Simulation summary

Within DFT (PBEsol), tetragonal ScPt5Al2 in No. 139 is found to have a calculated E_gap of 0.00 eV.
RbSrH2F in P4/mmm (on the lattice of RbCaH2F) was studied in hybrid DFT (HSE06), where its calculated E_gap equals 3.48 eV.
orthorhombic ScCuSe2 in No. 62 was studied in hybrid DFT (HSE06), where its calculated E_gap equals 1.79 eV.
orthorhombic Ti2Cr in No. 63 (at 4 gigapascals) was studied in hybrid DFT (HSE06), where its calculated E_gap equals 0.00 eV.
Within HISS, tetragonal MgCoGe in No. 129 is found to have a calculated E_gap of 0.00 eV.
tetragonal AlNO4 in No. 82 was studied in HSE06@PBE, where its calculated E_gap equals 8.11 eV.
Within hybrid DFT (HSE06), In4GaN5 in C2/m (on the lattice of Sc4GaN5) is found to have a calculated E_gap of 1.99 eV. As measured, Ga0.2In0.8N (alloy, P63mc) has a band gap of 0.98 eV (film, 10 K, photoluminescence).
monoclinic TiAsTe in No. 12 was studied in r2SCAN+SOC, where its calculated E_gap equals 0.00 eV.
Within vdW-DF3-opt1, orthorhombic ordered WSi1.75Ge0.25 in No. 44 is found to have a calculated E_gap of 0.00 eV.
rhombohedral Ti2Se3 in No. 167 ((0001) biaxial strain, ε = -0.5%) was studied in hybrid DFT (HSE06) (remark: doubtful), where its calculated E_gap equals 0.84 eV.
Within hybrid DFT (HSE06), ε-TiO is found to have a calculated E_gap of 0.00 eV.
trigonal InGa5Sb6 in No. 157 was studied in ωB97X, where its calculated E_gap equals 4.47 eV.
Within r2SCAN+SOC, monoclinic ordered Hf2AlSi1.5Ge0.5 in No. 8 is found to have a calculated E_gap of 0.00 eV.
Within hybrid DFT (HSE06), monoclinic HfZrPtTe6 in No. 8 is found to have a calculated E_gap of 0.42 eV.
Within hybrid DFT (HSE06), SrSi2-type BaSi2 is found to have a calculated E_gap of 0.38 eV. Measurements on BaSi2 (orthorhombic BaSi2 type, Pnma) find a band gap of 1.3 eV (300 K, indirect).
spinel MgSc2Se4 was studied in r2SCAN0, where its calculated E_gap equals 3.03 eV. In experiments on it, the band gap is 2.3 eV (powder, optical absorption).